DFT results

| crystal | space group | case | method | remark | result | measured |
|---|---|---|---|---|---|---|
| Ba₄Ga₃Si | #25 | - | DFT (r2SCAN) | - | net moment 0.00 μB/atom | - |
| Sr₂Pt₂Cd | #71 | - | r2SCAN+rVV10 | - | energy of formation -0.78 eV/atom | - |
| GdNi | #63 | - | DFT (r2SCAN) | - | shear modulus 21 GPa; Young's modulus 58 GPa | - |
| Ag₃CuS₂ | #88 | - | DD-r2SCANH with spin-orbit coupling | - | excess of the least direct gap over the band gap by DD-r2SCANH 0.00 eV | - |
| KGd₂CuS₄ | #63 | - | DFT (r2SCAN) | - | computed band gap 1.21 eV | - |
| Bi₂SnTe₄ | #166 | - | r2SCAN's bands fitted to HSE06's (with spin-orbit coupling) | - | band gap of the bands used, in HSE06 with spin-orbit coupling 0.06 eV | - |
| MgZn₂Te₃ | #9 | temperature: 300, mass of: Zn, mass: 112.4 | Boltzmann equation in r2SCAN+rVV10, with Zn's mass set to 112.4 | - | share of the heat-carrying phonons' scattering that is by four-phonon collisions at 300 K by the Boltzmann equation in r2SCAN, with one element's mass changed 15.8 %; free path beyond which half of the heat is carried at 300 K by the Boltzmann equation in r2SCAN, with one element's mass changed 189.9 nm; lattice thermal conductivity along a at 300 K by the Boltzmann equation in r2SCAN, with one element's mass changed 6.61 W/(m K); lattice thermal conductivity along b at 300 K by the Boltzmann equation in r2SCAN, with one element's mass changed 5.83 W/(m K); lattice thermal conductivity along c at 300 K by the Boltzmann equation in r2SCAN, with one element's mass changed 6.67 W/(m K) | - |
| AgAlTe₂ (silver aluminum telluride) | #122 | - | r2SCAN, of the electrons alone, at long wavelengths | - | birefringence 0.034; refractive index 2.758 | - |
| Li₃NiFe₄O₈ | #115 | temperature: 300 | Boltzmann equation in the hybrid HSE06 | without scattering by spins, k-mesh untested | mean lattice thermal conductivity in HSE06 at 300 K 4.8 W/(m K); lattice thermal conductivity in its worst direction at 300 K by the Boltzmann equation in HSE06 4.24 W/(m K); ratio of the best direction's lattice thermal conductivity to the worst's at 300 K by the Boltzmann equation in HSE06 1.23 | - |
| Co₂O₃ (cobaltic oxide) | #60 | (2 1 1)-oriented surface, spin-paired calculation | DFT (r2SCAN) | - | surface energy 2.34 J/m2 | - |
| K₃Ta₂O₇ | #139 | - | DFT (r2SCAN) | - | spin polarisation of the current, negative for the minority spin -100 %; lowest plasma frequency of any direction 0.07 eV; highest plasma frequency of any direction 1.70 eV; resistivity times mean free path 68.1 10⁻¹⁶ Ω m²; resistivity times mean free path, along the best axis 45.4 10⁻¹⁶ Ω m²; root-mean-square Fermi velocity 2.55 10⁵ m/s | - |
| defect chalcopyrite mercury gallium telluride | - | - | at 0 K, r2SCAN | - | largest clamped Pockels coefficient r 8.61 pm/V; largest clamped n³r over the permittivity along the field 18.93 pm/V; clamped n³r in the best direction 266.6 pm/V | - |
| MgIn₂Te₄ (magnesium indium telluride) | #82 | - | hybrid DFT (HSE06) | - | computed least direct gap 2.03 eV | - |
| InAlSb₂ | #115 | (1 1 3)-oriented surface | r2SCAN+rVV10 | - | surface energy 0.73 J/m2 | - |
| Gd₃BiO₃ | #12 | - | Meep, on r2SCAN with the gap of HSE06 | - | wire-grid extinction ratio at 365 nm 19.4 dB; wire-grid transmittance at 365 nm 69 % | - |
| Sr3Sn2O7 | Cmcm | - | DFT (r2SCAN) | - | volume 14.2 Å³/atom | volume = 14.12 Å³/atom (diffraction) |
| Fe2P-type Pd₂Ge | - | wavelength: 555, thickness: 200 | DFT-PBEsol | - | yellowness b* 6; chroma C* 7; share of sunlight that a flat surface absorbs 44 %; transmittance of daylight through a film 200 nm thick 0.00 %; width of the hyperbolic range of photon energy 0.00 eV; contrast of the reflectance between polarisations at 555 nm 7 points | - |
| Ni6GeSb | P-6m2 | - | DFT (r2SCAN) | - | energy of formation -0.13 eV/atom | - |
| SmTiGe | #139 | - | DFT (r2SCAN) | - | energy of formation -0.79 eV/atom | - |
| Tl3SiTe3 | P-1 | - | DD-r2SCANH with spin-orbit coupling | - | excess of the least direct gap over the band gap by DD-r2SCANH 0.03 eV | - |
| Rb₂Au₃Sb₄ | #69 | - | DFT (r2SCAN) | - | net moment 0.00 μB/atom | - |
| CoSnF₆ | #148 | - | hybrid DFT (HSE06) | - | computed least direct gap 4.12 eV | - |
| MnInAlS₄ | #82 | - | r2SCAN+rVV10 | - | net moment 0.00 μB/atom | - |
| CuV2Te4 | Pm | (10-2) surface | DFT (r2SCAN) | - | surface energy 0.38 J/m2 | - |